* monoclinic LaAuZn2Si (space group C2, monoclinic): HSE06 average DOS within approximately ±0.4 eV of the Fermi level 0.293 states/eV per atom
* hexagonal ScZrSnC (space group P-6m2, hexagonal), N on the C site (N_C), 1/8 substitution: WC average DOS within approximately ±0.4 eV of the Fermi level 0.340 states/eV per atom
* tetradymite-type Sb2SeTe2 (space group R-3m), Al substituting for Sb, 25% Al: LAK calculated largest spacing between adjacent energy levels near the Fermi level 0.680 eV, calculated highest occupied to lowest unoccupied eigenvalue gap 0.680 eV; vs observed: undoped Sb2SeTe2 (R-3m): band gap = 0.34 eV (296 K, optical transmission)
* face-centered tetragonal indium, substitutional Nb (Nb_In), 1/32 substitution: HISS average DOS within approximately ±0.4 eV of the Fermi level 0.390 states/eV per atom
* UNi2 (space group P63/mmc), neutral Ni vacancy (site 2 of 2), 36-atom cell: PBEsol average outward movement of the atoms coordinating the defect site -0.024 angstrom, maximum change in position of a host atom 0.099 angstrom
* triclinic InGaAlP3 (space group P1, triclinic), neutral P-on-In antisite (P_In) (site 1 of 2), supercell of 24 atoms: MGGAC calculated largest spacing between adjacent energy levels near the Fermi level 0.982 eV, calculated highest occupied to lowest unoccupied eigenvalue gap 0.982 eV
* tetragonal CsAuBr3 perovskite (100), film 7.6 angstroms in thickness: HSE06@PBE electron affinity χ 4.80 eV
* Sc2NiGa, (110) surface slab, thickness: approx. 9 Å, indexing: ordered cell, substitution: Pd for outermost Ni: r2SCAN average DOS within approximately ±0.2 eV of the Fermi level 0.704 states/eV per atom
* rhombohedral FePt2Au (11-20) (space group R-3m, rhombohedral), film 4.1 angstroms in thickness: r2SCAN workfunction 4.81 eV
* orthorhombic Ti2TaSi6 (001) (space group C222, orthorhombic), film 19.6 angstroms in thickness: PBEsol average DOS within approximately ±0.2 eV of the Fermi level 0.428 states/eV per atom
* rhombohedral TiHf2NbC4 (space group R3m, rhombohedral), neutral C vacancy defect (Vac_C) (next to 6 Hf), supercell of 32 atoms: r2SCAN average outward movement of the atoms coordinating the defect site 0.071 angstrom, maximum change in position of a host atom 0.080 angstrom
* trigonal NiCuAl3 (space group P3m1, trigonal): optB88-vdW (remark: doubtful: it includes the strain energy of another functional's geometry) formation energy per atom -0.45 eV atom⁻¹